Calculated properties

## RbOH·2H2O in P4mm
r2SCAN+rVV10, harmonic results
lowest optical phonon at Γ (negative if imaginary) by r2SCAN: 89 cm⁻¹
highest phonon at Γ without the LO shift by r2SCAN: 3799 cm⁻¹
lowest phonon among the waves that double the cell (negative if imaginary) by r2SCAN: 47 cm⁻¹
most imaginary phonon (negative, or 0 if there is none) by r2SCAN: 0 cm⁻¹
top of the phonon spectrum by r2SCAN: 3800 cm⁻¹
mean phonon frequency by r2SCAN: 1048 cm⁻¹

## rhombohedral BiKF6 in #148
r2SCAN, harmonic results
lowest optical phonon at Γ (negative if imaginary) by r2SCAN: 89 cm⁻¹
highest phonon at Γ without the LO shift by r2SCAN: 554 cm⁻¹
lowest phonon among the waves that double the cell (negative if imaginary) by r2SCAN: 35 cm⁻¹
most imaginary phonon (negative, or 0 if there is none) by r2SCAN: 0 cm⁻¹
top of the phonon spectrum by r2SCAN: 585 cm⁻¹
mean phonon frequency by r2SCAN: 240 cm⁻¹

## orthorhombic BiSbS2Cl2 in #26
r2SCAN+rVV10, harmonic results
lowest optical phonon at Γ (negative if imaginary) by r2SCAN: 28 cm⁻¹
highest phonon at Γ without the LO shift by r2SCAN: 337 cm⁻¹
lowest phonon among the waves that double the cell (negative if imaginary) by r2SCAN: 17 cm⁻¹
most imaginary phonon (negative, or 0 if there is none) by r2SCAN: 0 cm⁻¹
top of the phonon spectrum by r2SCAN: 337 cm⁻¹
mean phonon frequency by r2SCAN: 158 cm⁻¹

## Ca(OH)2 in Pmn21
r2SCAN+D3, harmonic results
lowest optical phonon at Γ (negative if imaginary) by r2SCAN: 63 cm⁻¹
highest phonon at Γ without the LO shift by r2SCAN: 3710 cm⁻¹
lowest phonon among the waves that double the cell (negative if imaginary) by r2SCAN: -21 cm⁻¹
top of the phonon spectrum by r2SCAN: 3716 cm⁻¹
experimental value: Ca(OH)2 (P-3m1): highest zone-centre phonon = 3620 cm⁻¹ (Raman spectroscopy)